Computed values

## TlGaSSe (R3m, No. 160)
AM05 results
remark: without LO-TO splitting
highest phonon wavenumber at q = 0 (without LO–TO splitting): 247 cm-1

## ordered Cd0.5Hg0.5Se0.5Te0.5 (P3m1, No. 156)
PBEsol results
remark: without LO-TO splitting
highest phonon wavenumber at q = 0 (without LO–TO splitting): 161 cm-1

## MgAgP (Pnma, No. 62), +3% biaxial strain in (001), no Poisson relaxation
PBE results
remark: without LO-TO splitting
highest phonon wavenumber at q = 0 (without LO–TO splitting): 282 cm-1

## elpasolite Cs2LiLaCl6
PET-OMat-S (machine-learned potential) results
remark: without LO-TO splitting
highest phonon wavenumber at q = 0 (without LO–TO splitting): 264 cm-1

## NbAl5 (P6322, No. 182), +1.6% axial strain in the [0001] direction
PET-MAD-S 1.6 (machine-learned potential) results
remark: without LO-TO splitting
highest phonon wavenumber at q = 0 (without LO–TO splitting): 347 cm-1

## vacancy-ordered double perovskite Rb2SnBr6 (Fm-3m), +1.5% biaxial strain in the (110) plane
PBEsol results
remark: without LO-TO splitting
highest phonon wavenumber at q = 0 (without LO–TO splitting): 211 cm-1

## Li2YInO4 (I-4m2, No. 119)
PBE results
remark: without LO-TO splitting
highest phonon wavenumber at q = 0 (without LO–TO splitting): 504 cm-1

## MgPb4Se2Te3 (I-4m2, No. 119)
PET-MAD-S 1.6 (machine-learned potential) results
remark: without LO-TO splitting
highest phonon wavenumber at q = 0 (without LO–TO splitting): 254 cm-1

## ordered Mg0.5Zn0.5O (P3m1, No. 156), strained +4.5% in shear between [1-100] and [11-20]
PBE+U results
remark: without LO-TO splitting
highest phonon wavenumber at q = 0 (without LO–TO splitting): 533 cm-1

## AsAlNP (R3m, No. 160)
PET-MAD-S 1.6 (machine-learned potential) results
remark: without LO-TO splitting
highest phonon wavenumber at q = 0 (without LO–TO splitting): 651 cm-1

## ordered Sr0.5Ca0.5RuO3 (I-42m, No. 121)
MACE-MPA-0 (machine-learned potential) results
remark: without LO-TO splitting
highest phonon wavenumber at q = 0 (without LO–TO splitting): 620 cm-1

## hcp Rh
LDA results
remark: without LO-TO splitting
highest phonon wavenumber at q = 0 (without LO–TO splitting): 264 cm-1

## CaB6 (Pm-3m, No. 221)
MACE-MPA-0 (machine-learned potential) results
remark: without LO-TO splitting
highest phonon wavenumber at q = 0 (without LO–TO splitting): 1257 cm-1
experiment: highest zone-centre phonon 1291 cm⁻¹ (13 K, Raman scattering)

## ordered Si0.5Ge0.5 (P63mc, No. 186), (0001) in-plane biaxial strain of -3%
GFN1-xTB (tight binding) results
remark: without LO-TO splitting
highest phonon wavenumber at q = 0 (without LO–TO splitting): 481 cm-1
experiment: Si0.5Ge0.5 (diamond-type random alloy, Fd-3m): highest zone-centre phonon 490 cm⁻¹ (film, 300 K, Raman scattering)

## VSiC2 (P3m1, No. 156)
MACE-MPA-0 (machine-learned potential) results
remark: without LO-TO splitting
highest phonon wavenumber at q = 0 (without LO–TO splitting): 619 cm-1

## HfTaW2Si4 (Pmmm, No. 47)
PET-MAD-S 1.6 (machine-learned potential) results
remark: without LO-TO splitting
highest phonon wavenumber at q = 0 (without LO–TO splitting): 408 cm-1

## LiPO3 (R-3c, No. 167)
PBEsol results
remark: without LO-TO splitting
highest phonon wavenumber at q = 0 (without LO–TO splitting): 1212 cm-1

## cubic LaAlO3 (Pm-3m, No. 221)
PBEsol results
remark: without LO-TO splitting
highest phonon wavenumber at q = 0 (without LO–TO splitting): 677 cm-1

## NiAg3 (P4/mmm, No. 123)
PET-OMat-S (machine-learned potential) results
remark: without LO-TO splitting
highest phonon wavenumber at q = 0 (without LO–TO splitting): 204 cm-1

## ZrPtSi (Pnma), -1.5% biaxial strain in the (001) plane
MACE-MPA-0 (machine-learned potential) results
remark: without LO-TO splitting
highest phonon wavenumber at q = 0 (without LO–TO splitting): 347 cm-1

## LiAuTe (P63/mmc)
BLYP results
remark: doubtful: it relaxed to a cell whose proportions differ from the given one's by over 8%; without LO-TO splitting
highest phonon wavenumber at q = 0 (without LO–TO splitting): 94 cm-1

## ZrTe2, sheet, on the lattice of TiTe2
LDA results
remark: without LO-TO splitting
highest phonon wavenumber at q = 0 (without LO–TO splitting): 234 cm-1

## rhombohedral Sb (R-3m, No. 166)
SevenNet-l3i5 (machine-learned potential) results
remark: without LO-TO splitting
highest phonon wavenumber at q = 0 (without LO–TO splitting): 150 cm-1
experiment: highest zone-centre phonon 150 cm⁻¹ (at room temperature, by Raman spectroscopy, on crystalline antimony of 99.999% purity)

## BiSbI6, sheet, +1.6% biaxial strain in its plane
SevenNet-l3i5+D3(BJ) (machine-learned potential) results
remark: without LO-TO splitting
highest phonon wavenumber at q = 0 (without LO–TO splitting): 139 cm-1

## wurtzite ZnSe (P63mc, No. 186)
revPBE+D3(BJ) results
remark: without LO-TO splitting
highest phonon wavenumber at q = 0 (without LO–TO splitting): 231 cm-1
experiment: ZnSe (zinc blende, F-43m): highest zone-centre phonon 205 cm⁻¹ (powder, 300 K, Raman scattering)

## BiSBr, 2D sheet
PBE results
remark: without LO-TO splitting
highest phonon wavenumber at q = 0 (without LO–TO splitting): 237 cm-1

## Ni5Co3Al8 (Pmmm, No. 47)
SevenNet-l3i5 (machine-learned potential) results
remark: without LO-TO splitting
highest phonon wavenumber at q = 0 (without LO–TO splitting): 330 cm-1

## W9Zr (P-6m2, No. 187)
PET-MAD-S 1.6 (machine-learned potential) results
remark: without LO-TO splitting
highest phonon wavenumber at q = 0 (without LO–TO splitting): 210 cm-1

## ordered Al0.5In0.5N (R-3m, No. 166)
MACE-MPA-0 (machine-learned potential) results
remark: without LO-TO splitting
highest phonon wavenumber at q = 0 (without LO–TO splitting): 614 cm-1

## Cs2Zn3N2O (P6/mmm, No. 191)
MACE-MPA-0 (machine-learned potential) results
remark: without LO-TO splitting
highest phonon wavenumber at q = 0 (without LO–TO splitting): 752 cm-1

## Ba2ZrTiO6 (Fm-3m), at 10 GPa
PBE results
remark: without LO-TO splitting
highest phonon wavenumber at q = 0 (without LO–TO splitting): 817 cm-1

## wurtzite GaAs (P63mc), +0.75% uniaxial strain along [0001]
PW91 results
remark: without LO-TO splitting
highest phonon wavenumber at q = 0 (without LO–TO splitting): 253 cm-1
experiment: GaAs (P63mc): highest zone-centre phonon 267 cm⁻¹ (nanostructure, Raman scattering at room temperature)